Calculated properties

At the Hartree-Fock level, monoclinic lutetium pyrosilicate (C2/m, No. 12) shows a calculated largest gap near E_F of 14.80 eV and a calculated occupied-unoccupied gap of 14.80 eV. Measurements on it find an optical gap of 7.15 eV (10 K, exciton peak in synchrotron VUV luminescence excitation). At the HSE06 level, Gd_Mo in molybdic oxide-II (P2₁/m, No. 11) (sublattice concentration 1/8) (remark: doubtful) shows a calculated largest gap near E_F of 2.338 eV. When undoped MoO3 (Pnma) is measured, the optical gap is 3.05 eV. At the HSE06 level, a neutral Mn vacancy (site 3 of 3) in BaMnO3 (R3m) (30-atom cell) shows a calculated largest gap near E_F of 1.521 eV, a calculated occupied-unoccupied gap of 0.457 eV, a M_tot per cell of 5 Bohr magnetons and a largest on-site spin moment of 2.927 Bohr magnetons. At the HSE06 level, monoclinic ZnSnPSb (Cc, No. 9) shows a calculated largest gap near E_F of 0.881 eV and a calculated occupied-unoccupied gap of 0.881 eV. At the HSE06+D3(BJ) level, Cl_F (site 4 of 6) in triclinic MgBi₂F₁₂ (P1̄, No. 2) (sublattice concentration 1/24) shows a calculated largest gap near E_F of 5.463 eV and a calculated occupied-unoccupied gap of 3.168 eV. At the LDA level, F_O in rhombohedral calcium zirconium oxide (R3̄, No. 148) (sublattice concentration 1/18) shows a calculated largest gap near E_F of 4.168 eV and a calculated occupied-unoccupied gap of 0.000 eV. According to HSE06, In_Hf in orthorhombic BaPbHf₂O₆ (Amm2, No. 38) (sublattice concentration 1/6) has a calculated largest gap near E_F of 4.668 eV, a calculated occupied-unoccupied gap of 0.000 eV, a M_tot per cell of 1 Bohr magnetons and a largest on-site spin moment of 0.110 Bohr magnetons. At the HSE06 level, a neutral S interstitial in HgZn5S6 (P3m1) (48-atom cell) shows a calculated largest gap near E_F of 2.371 eV and a calculated occupied-unoccupied gap of 2.371 eV.